DFT results

Within PET-MAD-S 1.6+D3(BJ) (machine-learned potential), CdHgPCl (space group R3m) is found to have a bulk modulus K of 35 GPa. Within PET-OMat-S (machine-learned potential), a (1 0 0) slab of cerium copper antimonide CeCuSb2 (space group No. 129) (4.3 Å film) is found to have a surface energy of 0.59 J/m². Within HSE06, a (110) film of magnesium oxide MgO (about 10 Å thick) is found to have a calculated smallest valence-to-conduction band gap at the same k-point of 3.430 eV. Within r2SCAN, the scandium gallium aluminum nitride Sc3GaAlN5 (space group No. 107) is found to have an electron effective mass of 0.28 m0. A (1 1 0) slab of TiHf3C2N2 (space group No. 99) (11.4 Å film) was studied in PET-OMAD-S (machine-learned potential), where its surface energy equals 1.54 J/m². Within PBE+SOC, a (0 0 1) slab of rock-salt LaS (space group No. 225) (11.6 Å film) is found to have a density of states within about 0.2 eV of the Fermi energy of 0.577 states/eV per atom. Within HSE06@PBE, WSeS (space group No. 164) is found to have a calculated Eg of 1.17 eV. Experimentally, WSeS (P3m1) has an optical gap of 1.9 eV (film, 1 layer, 0 K, photoluminescence). the Ba-Hg-Bi compound Ba2HgBi2 (space group No. 72) was studied in MACE-MPA-0 (machine-learned potential), where its formation enthalpy equals -0.73 eV per atom. The (100) surface of rutile TiO2 (space group P42/mnm) (6.9 Å film) was studied in LDA, where its calculated Eg equals 2.03 eV. Experiment gives bulk TiO2 (rutile, P42/mnm) a band gap of 3.06 eV. Within RPBE, Sn2ZnMg3Si2O12 (space group No. 146) (remark: doubtful: it includes the strain energy of another functional's geometry) is found to have a formation enthalpy of -2.00 eV per atom. Nb2VCN2 (space group I4/mmm) was studied in PBE, where its V/N equals 10.5 Å^3/atom. The (11-20) surface of GaAl2P3 (space group P3m1) (7.8 Å film) was studied in AM05, where its IP equals 5.41 eV. A Hf-on-Ta substitution in lithium tantalum niobium oxide Li2TaNbO6 (space group No. 146) (1 in 4) was studied in LDA, where its total spin moment ms of the cell equals 0.999 Bohr magnetons and its largest single-site spin moment (m_max) equals 0.090 Bohr magnetons. the Fe-Co compound FeCo4 (space group No. 139) was studied in PBEsol, where its unit cell dimension a equals 2.452 angstrom, its lattice parameter c equals 17.54 angstrom, its density equals 9.183 g/cc, its avg. NN distance rNN equals 2.425 angstrom and its shortest interatomic distance equals 2.419 angstrom. Within PBEsol, ZrTi3Si3Ge (space group Pm) (under +2.4% of biaxial strain in the (001) plane (on the ordered crystal's own axes)) is found to have a unit cell dimension a of 5.215 angstrom, a lattice parameter b of 3.731 angstrom and a lattice parameter c of 7.042 angstrom. A (0 1 0) slab of In3PAsSb (space group No. 44) (6.6 Å film) was studied in PBE+D3(BJ), where its calculated Eg equals 0.23 eV.